Simulation summary

compound, symmetry, case, theory, remark, result, lab value
GaAl3Sb2As2, C2, -, HSE06 with spin-orbit coupling, -, HSE06 direct–fundamental gap difference including SOC 0.06 eV; HSE06 band gap reduction due to spin-orbit coupling 0.15 eV, -
Ba4Mo3O10, I4/mmm, -, r²SCAN+U, -, D_calc 6.67 g/cm^3; energy relative to the most stable decomposition products 11 meV atom⁻¹, -
Dy2ScAlO6, P21/c, -, r2SCAN meta-GGA, -, ΔEf -3.76 eV/atom, -
SrCaCuH5, Ama2, -, HSE06 hybrid DFT, -, theoretical direct band gap 3.54 eV; theoretical SOC-corrected band gap 2.85 eV, -
Ni16CoSi7O32, P-43m, -, r²SCAN+U, -, compression modulus 221 GPa, -
Sc2Ti3N6, C2/m, -, r2SCAN meta-GGA, -, D_calc 4.37 g/cm^3; energy relative to the most stable decomposition products 49 meV atom⁻¹; cohesive energy (E_coh) 6.44 eV/atom, -
Sn5Sb6, R-3m, -, DFT (PBEsol), -, ΔEf -0.03 eV/atom, -
MgSn2WO6, R3, -, HSE06 hybrid DFT, -, volume per atom 17.8 A^3/atom, -
K2H2C(OH)2, P-1, -, r²SCAN+rVV10, with most of the surface rearranged, area-averaged γ of the equilibrium crystal shape (ECS) 0.23 J m⁻²; Wulff area fraction of the main facet family 18 %; ECS flatness 1.01; formation energy of a 5 nm nanoparticle -0.960 eV/atom, -
Mg2B3C3, P63/mcm, -, r2SCAN meta-GGA, -, ΔEf -0.14 eV/atom, -
Sr4SnN4, P-1, -, r2SCAN meta-GGA, -, compression modulus 74 GPa, -
LiAg2CeF6, Fm-3m, -, "r²SCAN, with the LDA for the positron", -, bulk positron lifetime 161 ps, -
BaHfSb2, R-3m, elements: metals, r²SCAN+rVV10, -, minimum anti-site pair energy 2.87 eV, -
NaNbO2, P63/mmc, -, r2SCAN meta-GGA, -, volume per atom 10.9 A^3/atom, volume 11.01 Å³/atom (diffraction)
CeYN2, R-3m, -, DFT (PBEsol), -, total magnetic moment per atom 0.00 Bohr magnetons per atom, -
V4AlC3 MAX phase, -, -, r2SCAN meta-GGA, -, total magnetic moment per atom 0.00 Bohr magnetons per atom, -
L12 trinickel silicide, -, "(110) facet, no spin", r2SCAN meta-GGA, -, surface energy σ 2.55 J m⁻², -
Sc2Ga4O9, P-3c1, -, HSE06 hybrid DFT, -, smallest HSE06 direct gap between the first and second conduction bands near the band edge (up to 5 eV) 1.15 eV, -
zinc-blende beryllium telluride, -, H_i, the study of a defect in DD-RSH-CAM (with r²SCAN+rVV10's lattice and size correction), -, "donor level below the CBM (DD-RSH-CAM) 1.88 eV; defect acceptor level above the VBM (DD-RSH-CAM) 1.04 eV; min(ET − EV, EC − ET) for the deepest defect level in DD-RSH-CAM 1.04 eV; DD-RSH-CAM formation energy of H_i⁺ at the VBM referenced to H2 gas 1.43 eV", -
CoPt2Al6, Immm, V_Co⁰, r2SCAN meta-GGA, -, change in total cell magnetization due to one vacancy 0.00 μB, -
Nb6I13F, C2221, -, r²SCAN+rVV10, -, D_calc 5.35 g/cm^3; energy relative to the most stable decomposition products 33 meV atom⁻¹; cohesive energy (E_coh) 3.79 eV/atom, -
ScPd2, P6222, -, DFT (PBEsol), -, theoretical band-gap energy 0.00 eV, -
Sr3As2O6, R-3c, (01-12) facet, r2SCAN meta-GGA, -, surface energy σ 0.38 J m⁻², -
Pd2W4O11Te2, I4/mmm, -, r2SCAN meta-GGA, -, volume per atom 16.3 A^3/atom, -
KTa14Si14N35, P-6, -, r²SCAN+rVV10, -, area-averaged γ of the equilibrium crystal shape (ECS) 0.52 J m⁻²; Wulff area fraction of the main facet family 87 %; ECS flatness 11.78; equilibrium crystal shape (ECS) elongation 1; sphericity (Wulff construction) 0.40, -
Li4ScHf2N5, P21/m, -, HSE06 hybrid DFT, -, theoretical direct band gap 2.02 eV; theoretical SOC-corrected band gap 1.97 eV, -
wakefieldite (yttrium vanadate), -, -, G0W0@r²SCAN (with r²SCAN's spin-orbit coupling added), -, theoretical spin-orbit-corrected G0W0 minimum direct gap 5.20 eV; theoretical offset of the smallest direct gap above the band gap in G0W0 with SOC 0.00 eV, -
KIn6As5Te2, P-4m2, -, r2SCAN meta-GGA, -, volume per atom 30.8 A^3/atom, -
Ba2Sr2O(O2)3, Pmma, (010) surface, band alignment in G0W0 (on r²SCAN's bands), from the mean of two faces 1.0 eV apart; about 0.8 eV more on a face of like energy; a learned potential puts a cut that couldn't be used 0.12 J/m² lower; the crystal distorts in a learned potential, G0W0 ionization potential of the most stable surface 5.16 eV; electron affinity χ at the G_0W_0 level -0.44 eV, -
AgInSi2As4, I-4, -, r2SCAN meta-GGA, -, volume per atom 23.5 A^3/atom, -
SrHgO2, R-3m, -, HSE06 hybrid DFT, -, theoretical direct band gap 4.23 eV; theoretical SOC-corrected band gap 3.96 eV, -
Ni7Al2O10, Pmma, -, r²SCAN+U, -, largest site-resolved magnetic moment 1.66 μB; magnetization 0.00 T; E(lowest non-FM order) − E(FM) -103 meV per magnetic atom, -